| compound | symmetry | case | method | result | observed |
|---|---|---|---|---|---|
| rhombohedral Mo₆Ni₇ | R3̄m | - | PET-OMat-S (machine-learned potential) | average volume per atom 12.8 Å³/atom | - |
| monoclinic Sb₄S₃Te₃ | P2/m | free-standing 2D crystal, thickness of 3 layers | LDA | IP 5.07 eV | - |
| hexagonal Zr₃O | P6₃22 | - | SG4 | average volume per atom 17.5 Å³/atom | Zr3O (R-3c): volume 17.83 Å³/atom (diffraction) |
| SrInP | - | (100) film, about 7 Å thick (on the ordered crystal's own axes), with Ba for the outermost Sr | BEEF-vdW | vacuum work function 3.52 eV | - |
| orthorhombic CaRhZn | Pnma | - | SevenNet-0 (machine-learned potential) | heat of formation -0.49 eV/atom | - |
| monoclinic In₅Ga₃TeSe₇ | Pm | neutral Ga on the Se site (site 4 of 7), 32-atom cell, μi = μi(pure element) | r²SCAN+D3(BJ) | formation energy 3.33 eV | - |
| MoWO6 | P-1 | - | r²SCAN+rVV10 | average volume per atom 12.3 Å³/atom | - |
| Fe3Pt2Pd | P4/mmm | (110) surface, 7.6 Å film | r²SCAN | DOS near EF (about ±0.2 eV) 0.815 states/eV per atom; spin polarization P close to the Fermi level -61.47 %; maximum local spin moment 3.338 Bohr magnetons | - |